{"compound": "Li2SrSiS4", "space_group": "I-42m, No. 121", "method": "r2SCAN", "bulk modulus B_0 [GPa]": 47}
{"compound": "CdSO3", "space_group": "P21/c, No. 14", "method": "r2SCAN", "bulk modulus B_0 [GPa]": 47}
{"compound": "WSi15C16", "space_group": "I-43m", "method": "r2SCAN", "bulk modulus B_0 [GPa]": 223}
{"compound": "β-Zr2O(PO4)2", "method": "r2SCAN", "bulk modulus B_0 [GPa]": 161}
{"compound": "SrNi2Cd", "space_group": "Pmma", "method": "PBEsol", "bulk modulus B_0 [GPa]": 61}
{"compound": "ordered Mg0.5Cd0.5GeAs2", "space_group": "I-4, No. 82", "method": "r2SCAN", "bulk modulus B_0 [GPa]": 60}
{"compound": "Ta3W2", "space_group": "I4/mmm, No. 139", "expt.": "Ta0.6W0.4 (alloy, Im-3m): bulk modulus = 237.9 GPa (298 K, ultrasonic pulse superposition)", "method": "r2SCAN", "bulk modulus B_0 [GPa]": 242}
{"compound": "potarite (PdHg)", "space_group": "P4/mmm", "method": "LDA", "bulk modulus B_0 [GPa]": 167}
{"compound": "Hf2Be2Ga", "space_group": "P4/mbm, No. 127", "method": "r2SCAN", "bulk modulus B_0 [GPa]": 132}
{"compound": "ThCu3", "space_group": "P63/mmc, No. 194", "method": "r2SCAN", "bulk modulus B_0 [GPa]": 108}
{"compound": "Ba2CoF6", "space_group": "I4/mmm, No. 139", "method": "r²SCAN+U", "bulk modulus B_0 [GPa]": 67}
{"compound": "SrRu2Ga2C", "space_group": "P4/mmm, No. 123", "method": "r2SCAN", "bulk modulus B_0 [GPa]": 138}
{"compound": "La4Os6O19", "space_group": "I23, No. 197", "method": "r2SCAN", "bulk modulus B_0 [GPa]": 144}
{"compound": "MnCr2O4", "space_group": "Fd-3m", "expt.": "bulk modulus = 212 GPa (powder, 300 K, synchrotron XRD in helium-loaded diamond-anvil cell)", "method": "r²SCAN+U+rVV10", "bulk modulus B_0 [GPa]": 192}
{"compound": "CuMn31N32", "space_group": "I4/mmm", "method": "r2SCAN", "bulk modulus B_0 [GPa]": 211}
{"compound": "RhSi", "space_group": "Pnma", "method": "r2SCAN", "bulk modulus B_0 [GPa]": 212}